platinum digermanide (Pnnm, No. 58) (under uniaxial strain of +2.4% in the [001] direction) was studied in HSE12, where its V/N equals 17.6 Å3/atom. When unstrained PtGe2 (Pnnm) is measured, the volume is 17.39 Å³/atom (diffraction).